Computed values

NbZr2Ru4Ge2Si2 in Immm
functional: optB88-vdW
DOS within ~0.4 eV of E_F: 0.573 states/eV per atom

monoclinic C5H4O3 in P2_1/c, under 6 GPa
functional: r2SCAN+D3(BJ)
V/N: 8 Å³ per atom
expt.: C5H4O3 (P21/c) at ambient pressure: volume 9.97 Å³/atom (120 K, diffraction)

pyrochlore-type Sc2Si2O7, [001], [110] shear strain component = +6.75%
functional: r²SCAN
remark: doubtful
hole eff. mass (directional harmonic avg.): 1.412 m₀

CdZrN2 in P3m1
functional: BLYP
hole eff. mass (directional harmonic avg.): 0.431 m₀

Hf5In2Sn in I4/mmm
functional: r²SCAN
formation enthalpy: -0.3 eV/atom

monoclinic FeTeSe in P2/m
functional: PET-OMat-S (machine-learned potential)
V/N: 19 Å³ per atom

orthorhombic LaGaAsBi in C222_1
functional: GGA-PBEsol
V/N: 26 Å³ per atom

orthorhombic PdNbSi in Pnma, uniaxial [100] strain of +1%
functional: HISS
calculated VBM–CBM gap: 0.0 eV

trigonal Ge3Si2C in P3m1, uniaxial [0001] strain of +3%
functional: r²SCAN
lattice parameter a: 3.677 angstrom
unit cell dimension c: 19.04 angstrom
density ρ: 4.262 g/cm^3
mean distance to the closest neighbouring atom: 2.204 angstrom
minimum first-shell coordination distance d_min of Ge: 2.051 angstrom
distance from germanium to the furthest atom in its first coordination sphere: 2.533 angstrom

tetragonal Bi2LaO4I in P4/mmm
functional: MACE-MPA-0 (machine-learned potential)
formation enthalpy: -2.1 eV/atom

FeNi7B4 in Cmm2
functional: optB86b-vdW
DOS within ~0.4 eV of E_F: 0.709 states/eV per atom
spin polarization P close to the Fermi level: -12.23 %
max. atomic spin moment m_s: 1.734 Bohr magnetons

orthorhombic PbB2O4 in Cccm
functional: DFT-LDA
hole eff. mass (directional harmonic avg.): 1.614 m₀